Calculated properties

compound	space group	system	experiment	method	volume [Å³ per atom]
ZrPtGe	F-43m	at 4.5 GPa	ZrPtGe (Pnma) at ambient pressure: volume = 16.91 Å³/atom (295 K, diffraction)	HSE06 hybrid DFT	19
hexagonal HfWS₂Te₂	No. 187	-	-	rVV10	24
orthorhombic Ir₂In₂B	No. 71	3 GPa	-	r2SCAN meta-GGA	16
rhombohedral BAl₃Sb₄	No. 160	-	-	HSE06 hybrid DFT	26
monoclinic ordered SrBr₁.₇₅Cl₀.₂₅	No. 6	-	-	DFT (PBEsol)	33
Cu	Fm-3m	-	volume = 11.79 Å³/atom (293 K, diffraction)	EAM (force field)	12
tetragonal Ti₂W	No. 139	+1.5% (001) biaxial strain	-	DFT (PBEsol)	16
Ir3Pt	P4/mmm	-	-	r2SCAN+SOC	14